First-principles data

PBEsol predicts that Mg3Sb2 in P-3m1 (-1.5% uniaxial strain along [11-20]) has a volume of 25.7 Å³/atom. In experiments on unstrained Mg3Sb2 (P-3m1), the volume is 26.18 Å³/atom (diffraction).

PET-OMAD-S (machine-learned potential) predicts that L10 TiGa has a volume of 15.1 Å³/atom.

LDA gives full-Heusler LiPd₂Ge a volume of 13.1 Å³/atom.

LAK gives L12 TiZn₃ in Pm-3m a volume of 15.3 Å³/atom. When it is measured, the volume is 15.20 Å³/atom (diffraction).

GFN1-xTB (tight binding) predicts that β-SiC (+4.5% [111] uniaxial strain) has a volume of 11.6 Å³/atom. Measurements on unstrained SiC (F-43m) find a volume of 10.35 Å³/atom (diffraction).

PBE predicts that NiAs-type NiBi in P6₃/mmc has a volume of 19.8 Å³/atom.

PET-OMat-S (machine-learned potential) gives BaSb₂O₆ in P-31m a volume of 16.4 Å³/atom. Experimentally, it has a volume of 15.59 Å³/atom (294 K, diffraction).

PBEsol gives β-Zr a volume of 21.8 Å³/atom. In the lab, it shows a volume of 23.72 Å³/atom (diffraction).

r2SCAN gives BaAlGeH in P3m1 (+1% (0001) biaxial strain) a volume of 21.8 Å³/atom. In the lab, unstrained BaAlGeH (P3m1) shows a volume of 21.32 Å³/atom (300 K, diffraction).

PBEsol predicts that γ-MoC in P-6m2 (+1.5% uniaxial strain along [11-20]) has a volume of 10.2 Å³/atom.

optB88-vdW predicts that OsO₂ in P4₂/mnm has a volume of 10.8 Å³/atom. In experiments on OsO2 (P42/mnm), the volume is 10.75 Å³/atom (diffraction).

MS2 gives In₂AlP₃ in I-4m2 a volume of 23.7 Å³/atom.